DFT results

Formula  Space group  Case  Functional  Remark  Enthalpy of formation [eV per atom]  experiment
ZnSnPbSe₃  I4mm  -  PET-OMAD-S (machine-learned potential)  -  -0.41  -
Cu3AsS4  Pm  -  PET-OMat-S (machine-learned potential)  -  -0.14  Cu3AsS4 (Pmn21): formation enthalpy -172.2 kJ/mol, or -0.2231 eV/atom (powder, 298 K, EMF)
NiPdYBaO₅  P4mm  -  DFT (PBEsol)  -  -1.99  -
BiInS  C2/m  -  r²SCAN+rVV10  doubtful: it includes the strain energy of another functional's geometry  -0.45  -
ZrNb₄C₄  I4/m  -  DFT (r2SCAN)  -  -0.78  -
YFe2Al2  I4/mmm  spins ferromagnetic  RPA@PBEsol  doubtful: it includes the strain energy of another functional's geometry  -0.16  -
WV₆Si  Pm3̄  -  SevenNet-0 (machine-learned potential)  -  -0.25  -
CuSbSeTe  R3̄m  -  r²SCAN+D3(BJ)  -  -0.11  -
YNi2Pb  P63/mmc  -  SCAN+rVV10  doubtful: it includes the strain energy of another functional's geometry  -0.37  -
copper peroxide  Cmcm  -  SevenNet-0 (machine-learned potential)  doubtful: it includes the strain energy of another functional's geometry  -0.06  -
ZrPtIn  P-62m  -  MACE-MPA-0 (machine-learned potential)  -  -0.78  -
Cu₇Au  Fm3̄m  -  hybrid DFT (HSE06)  doubtful: it includes the strain energy of another functional's geometry  -0.01  -
GaSc₂YN₄  Pmmm  -  DFT (PBEsol)  -  -1.48  -
Al₉NiMoTa  R3  -  DFT (r2SCAN)  -  -0.23  -
In₂CF₂  R3̄m  -  vdW-DF-cx  doubtful: it includes the strain energy of another functional's geometry  -0.82  -
FeAg3F7  Cmmm  -  DFT (r2SCAN)  -  -1.76  -
WHf₈  I4/mmm  -  DFT (r2SCAN)  -  0.17  -
AlNiMoTa  F4̄3m  -  rMS-RPBEl  -  -0.16  -
BiSbSe₃  C2/m  -  DFT (PBEsol)  -  0.00  -
CoW₂Ta  Fm3̄m  -  DFT (r2SCAN)  not the ground state  0.26  -
lithium orthoantimonate  I4/mmm  -  mBEEF  -  -2.04  -
Mn₂Ba₃O₅  Immm  -  DFT (r2SCAN)  -  -2.52  -
Cu₆AgPt  P4/mmm  -  hybrid DFT (HSE06)  -  -0.07  -
HSbTe2  C2/m  -  SCAN+rVV10  -  0.07  -